DFT results

At the DFT-PBEsol level, MgZn3S4 (#156) (-2.4% [0001] uniaxial strain) shows a V/N of 19.8 Å³/atom.

At the DFT (r2SCAN) level, InGaAlSb3 (#156) shows a V/N of 31.2 Å³/atom.

At the MACE-MPA-0 (machine-learned potential) level, SnBeSe2 (#166) shows a V/N of 20.4 Å³/atom.

As measured, unstrained AlN (P63mc) has a volume of 10.43 Å³/atom (diffraction). At the DFT-PBE level, wurtzite aluminium nitride ((0001) biaxial strain, ε = +2%) shows a V/N of 11.0 Å³/atom.

Experimentally, Cd (P63/mmc) has a volume of 21.59 Å³/atom (diffraction). According to DFT (r2SCAN), Cd (Fm-3m) has a V/N of 21.8 Å³/atom.

According to GFN1-xTB (tight binding), Ga4P2AsSb (#160) has a V/N of 24.4 Å³/atom.

At the WC level, Cs2LiGaI6 (#123) shows a V/N of 37.4 Å³/atom.

According to MACE-MPA-0 (machine-learned potential), Mo3Mn3Sn2 (Pm) has a V/N of 15.6 Å³/atom.